Hg2 S1 Se2 Zn1 (P3m1) by PET-MAD-S 1.6 (machine-learned potential) -> volume per atom 26.1 A^3/atom
SnSiGe2 (P3m1) by PET-OMat-S (machine-learned potential) -> volume per atom 25.9 A^3/atom
Co1 Ni1 Ru4 (P4/mmm) by PBEsol -> volume per atom 12.4 A^3/atom
S3 Se1 Sn2 (Ima2), -3% equibiaxial strain in (001) by r2SCAN -> volume per atom 23.5 A^3/atom
rock-salt InTe by PET-OMAD-S (machine-learned potential) -> volume per atom 29.0 A^3/atom; vs measured: volume = 29.22 Å³/atom (diffraction)
Ca1 Co1 Ge2 Mn1 (I4̄m2), +1.5% equibiaxial strain in (001) by PET-OMat-S (machine-learned potential) -> volume per atom 17.3 A^3/atom
Pt2 Ru1 (I4/mmm) by PET-MAD-S 1.6 (machine-learned potential) -> volume per atom 14.6 A^3/atom
Al1 Ni1 Zn1 Zr1 (P3̄m1) by PET-OMat-S (machine-learned potential) -> volume per atom 15.9 A^3/atom
Bi2 In2 O5 S1 (P1) by PBEsol -> volume per atom 16.3 A^3/atom
TeO2 (C2) by PBEsol -> volume per atom 15.1 A^3/atom; vs measured: TeO2 (P41212): volume = 14.70 Å³/atom (diffraction)
Heusler FeCo2Ge (Fm-3m) by HSE06 -> volume per atom 11.7 A^3/atom
Ge1 O4 Zr1 (Cmmm) by r²SCAN+D3(BJ)-ATM -> volume per atom 11.1 A^3/atom; vs measured: Ge1 O4 Zr1 (I41/a): volume = 10.41 Å³/atom (diffraction)
TiMoS4 (R3m), -2.4% uniaxial strain along [1-100] by HSE06+D3(BJ) -> volume per atom 16.9 A^3/atom
Al1 In2 N5 Sc2 (R3m) by HSE06 -> volume per atom 11.2 A^3/atom
Ba2 Ga4 S3 Se1 Te4 (Pm) by r2SCAN -> volume per atom 32.0 A^3/atom
Cr2 La2 O3 Te2 (I4/mmm) by PBEsol (remark: not the ground state) -> volume per atom 18.2 A^3/atom
Mg3 S2 Se2 Zn1 (C2) by PET-OMAD-S (machine-learned potential) -> volume per atom 23.4 A^3/atom
AgAu5Cd2 (I4/mmm) by r2SCAN -> volume per atom 18.0 A^3/atom
S1 Sb2 Sc3 (Immm) by HSE06 -> volume per atom 22.6 A^3/atom
L12-ordered Au₃Cu, -4.5% uniaxial deformation along [111] by WC -> volume per atom 15.7 A^3/atom; vs measured: unstrained Au3Cu (Pm-3m): volume = 17.07 Å³/atom (diffraction)
Ga1 N3 Sc1 Y1 (P3m1), +1% uniaxial deformation along [11̄00] by LDA -> volume per atom 11.4 A^3/atom
Bi1 In1 Nb6 (Pm3̄) by HSE06 -> volume per atom 18.7 A^3/atom
Ge1 La2 Ni3 (P6̄m2), -1% equibiaxial strain in (0001) by r2SCAN -> volume per atom 19.9 A^3/atom
H1 Mo2 (I4₁/amd) by LDA -> volume per atom 10.7 A^3/atom
Cl1 H2 Lu1 S2 (P2₁/m) by PBEsol -> volume per atom 17.2 A^3/atom
As1 Au1 S1 (Pnma) by PBEsol -> volume per atom 22.3 A^3/atom
Ge2 Pd2 Sr1 (I4/mmm) by SG4 -> volume per atom 19.4 A^3/atom
Al3 Cu2 Mg1 (P4/mmm) by PBEsol -> volume per atom 14.8 A^3/atom
SrCa2O3 (P-3m1) by PBEsol -> volume per atom 14.7 A^3/atom
Ba1 Pt1 Si3 (I4mm) by HSE06 -> volume per atom 19.4 A^3/atom
Rh1 Sr2 Zn1 (R3m) by MACE-MPA-0 (machine-learned potential) -> volume per atom 32.9 A^3/atom
YPtAuAg (I-4m2), +1% uniaxial strain along [001] by MS-PBEl -> volume per atom 18.5 A^3/atom